Benchmark for chalcopyrite AgGaS2 (I-42d)

Static dielectric constant: calculated: PBE 10.5; HSE06 8.59; PBE0 8.43; r2SCAN0 8.04; r2SCAN+D3 8.86; r2SCAN+D4 8.89; r2SCAN+D3(BJ) 8.86; r²SCAN 9.032; N12 9.287; r2SCANh 8.5; B3LYP 9.25; HSE06+D3 8.2; LDA 10.2; PBEsol 10.3 | experiment: 8.37 (chalcopyrite); 8.41 (average over crystal directions)
Band gap: calculated: N12 1.45 eV; B3LYP 2.33 eV; OFR2 1.14 eV; r²SCAN 1.54 eV; DD-r2SCANH with spin-orbit coupling 2.61 eV; PBE0 2.91 eV; HLE17 2.07 eV; LAK 1.98 eV; PBEsol 0.93 eV; GW (G₀W₀@HSE06) 2.57 eV; LDA 0.84 eV; GW (G₀W₀@r2SCAN) 2.35 eV; mBJ 2.07 eV; r2SCANh 2.26 eV | experiment: 2.62 eV (298 K); 2.73 eV (chalcopyrite, 300 K); 2.76 eV (chalcopyrite); 2.7 eV (300 K, thermal gap)
Lattice thermal conductivity at 300 K: calculated: Boltzmann equation in r2SCAN 1.04 W/(m K); r²SCAN 1.1 W/(m K); Boltzmann equation in r2SCAN+rVV10 0.94 W/(m K); Boltzmann equation in PET-OMAD, on a structure that the potential relaxed and DFT didn't, by the Boltzmann equation in a learned potential 1.5 W/(m K); Boltzmann equation in the hybrid HSE06, by the Boltzmann equation in HSE06 1.49 W/(m K); Boltzmann equation in PET-MAD, on a structure that the potential relaxed and DFT didn't, by the Boltzmann equation in a learned potential 0.98 W/(m K); Boltzmann equation in PBEsol 1.37 W/(m K); PET-OMAD-S (machine-learned potential) 1.741 W/(m K); PBEsol 1.708 W/(m K) | experiment: 0.015 W/(cm K), or 1.5 W/(m K) (thermal conductivity, chalcopyrite); 1.4 W/(m K) (thermal conductivity, chalcopyrite)